First-principles data

Within DFT-PBEsol, monoclinic ordered Ge2.5Si0.5N4 (No. 6) is found to have a calculated lowest direct bandgap of 2.374 eV.
cubic AgNi2Al (No. 216) (at a pressure of 3 GPa) was studied in DFT-PBEsol, where its unit-cell parameter a equals 5.846 Å, its density ρ equals 8.386 g cm⁻³, its nearest-neighbor distance averaged over all atoms equals 2.531 Å, its minimum first-shell distance around Ni equals 2.531 Å, its maximum distance from Ni to its first-shell neighbors equals 2.531 Å and its relative volume variation equals -1.681 %.
Within DFT-PBE, trigonal ordered Sn2Ge0.5Si0.5O4 (No. 156) is found to have a volume per atom of 17 Å^3/atom.
When Cs2TiCl6 (Fm-3m) at ambient pressure is measured, a = 10.24 Å and the density is 3.28 g/cm³ (298 K). cubic Cs2TiCl6 (No. 225) (at a pressure of 4.5 GPa) was studied in DFT-PBEsol, where its unit-cell parameter a equals 9.539 Å, its density ρ equals 4.028 g cm⁻³, its nearest-neighbor distance averaged over all atoms equals 2.554 Å, its minimum first-shell distance around Cl equals 2.320 Å, its maximum distance from Cl to its first-shell neighbors equals 2.320 Å and its relative volume variation equals -17.66 %.
ZrTiSn2S8 (P2/m) (+0.8% biaxial strain in the (001) plane) was studied in PBE+D3(BJ), where its unit-cell parameter a equals 6.379 Å, its b lattice parameter equals 3.613 Å, its length of lattice vector c equals 11.22 Å, its density ρ equals 4.064 g cm⁻³, its nearest-neighbor distance averaged over all atoms equals 2.518 Å and its minimum first-shell distance around S equals 2.461 Å.
tetragonal RbYCr2O6 (No. 123) (in the ferromagnetic phase) was studied in DFT-PBE, where its DOS near E_F (about ±0.4 eV) equals 0.381 states/eV per atom, its near-E_F spin polarization equals 97.98 % and its largest atomic spin magnetic moment equals 1.604 μB.
Within DFT-PBEsol, kesterite Cu2ZnSnS4 (+1.6% equibiaxial strain in (001), other strain components zero) is found to have a ΔE vs. the undeformed cell of 4.728 meV per atom and a mean in-plane stress σ_∥ (positive = tensile) of 2.545 GPa.
Within PBE+D3(BJ), trigonal Bi5SbTe6 (No. 156) is found to have a unit-cell parameter a of 4.396 Å, a length of lattice vector c of 23.71 Å, a density ρ of 8.088 g cm⁻³ and a nearest-neighbor distance averaged over all atoms of 3.081 Å.
In the lab, NbO2 (tetragonal, I41/a) shows a Poisson's ratio of 0.318 (298 K, Hill average from single-crystal constants, ultrasonic pulse), a longitudinal speed of sound of 7.877 km/s (298 K, Hill average from single-crystal constants, ultrasonic pulse), a transverse speed of sound of 4.041 km/s (296 K, Hill average from single-crystal constants, ultrasonic pulse) and a Debye temperature of 597.1 K (298 K, from elastic constants, Hill average from single-crystal constants, ultrasonic pulse). Within DFT-PBEsol, rutile NbO2 (P42/mnm) is found to have a C33 of 363.0 GPa, a C44 of 92.16 GPa, a ν_H of 0.329, a speed of sound (longitudinal, polycrystalline) of 8.065 km s⁻¹, a transverse wave speed c_T in a polycrystalline solid of 4.076 km s⁻¹ and a Θ_D (elastic) of 600.0 K.
YAu2 (I4/mmm) was studied in DFT-PBE, where its volume per atom equals 21 Å^3/atom.
monoclinic GeSiN2O (No. 8) was studied in DFT-PBEsol, where its volume per atom equals 13 Å^3/atom.
rhombohedral ordered Sc0.5In0.5N (No. 166) was studied in DFT (r2SCAN), where its directionally averaged hole effective mass (harmonic mean) equals 0.424 m_e.
half-Heusler LuPtBi (No. 216) was studied in DFT (r2SCAN), where its volume per atom equals 24 Å^3/atom.
orthorhombic FeCo9 (No. 38) (at a pressure of 6 GPa) was studied in PET-OMat-S (machine-learned potential), where its volume per atom equals 10 Å^3/atom.
Cd5HgS3Se3 (Cm) was studied in Stillinger-Weber (force field), where its lowest zone-center optical phonon frequency (negative if imaginary) equals 63.83 cm^-1.
Within DFT-PBE, a free-standing 2D crystal of Pt3S3Te2Se (in-plane ε_xx = ε_yy = +2%) is found to have a nearest-neighbor distance averaged over all atoms of 2.522 Å, a thickness t measured between outermost atomic centres of 2.575 Å, a minimum first-shell distance around S of 2.487 Å and a maximum distance from S to its first-shell neighbors of 2.503 Å.
monoclinic ordered W0.5Mo0.5SSe (No. 8) ((100) plane strained biaxially by -0.5%) was studied in GFN1-xTB (tight binding), where its volume per atom equals 18 Å^3/atom.
Within DFT-PBE, orthorhombic ordered WGe0.5Si1.5 (No. 74) is found to have a DOS near E_F (about ±0.4 eV) of 0.173 states/eV per atom.
cubic Pb2TiMoO6 (No. 225) was studied in DFT (LDA), where its DOS near E_F (about ±0.2 eV) equals 0.408 states/eV per atom.
Cs2SnBr3I3 (Fmm2) (-2.4% biaxial strain in the (100) plane) was studied in DFT-PBE, where its ΔE vs. the undeformed cell equals 1.834 meV per atom and its mean in-plane stress σ_∥ (positive = tensile) equals -0.293 GPa.
Within DFT (r2SCAN), a sheet of PdSeO3 (+1.5% biaxial strain in its plane) is found to have a calculated band gap E_g of 1.6 eV.
Within LAK, monoclinic ordered GeS0.5Se1.5 (No. 5) ((001) plane strained biaxially by +2.4%) is found to have a calculated lowest direct bandgap of 2.576 eV.
Within HSE06@PBE, K2Sn2Si2O7 (P-3m1) is found to have a calculated band gap E_g of 3.4 eV.
Within DFT (LDA), Mo4Se3Te5 (Pm) (remark: doubtful: it includes the strain energy of another functional's geometry) is found to have an E_f of -0.3 eV atom⁻¹.